Calculated properties

| compound | space group | method | remark | highest optical phonon frequency at Γ [cm-1] | experiment |
|---|---|---|---|---|---|
| Sr2Nb2O7 (strontium niobium oxide) | C2/m, #12 | PBEsol | without LO-TO splitting | 855 | Sr2Nb2O7 (Cmc21): highest zone-centre phonon 864.9 cm⁻¹ (300 K, Raman scattering) |
| Ti2SiN | R-3m | PET-MAD-S 1.6 (machine-learned potential) | without LO-TO splitting | 586 | - |
| CrFe2ZnN | P4/mmm | SevenNet-0 (machine-learned potential) | without LO-TO splitting | 567 | - |
| TaPd2In intermetallic | P4/mmm, #123 | HSE06 | without LO-TO splitting | 182 | - |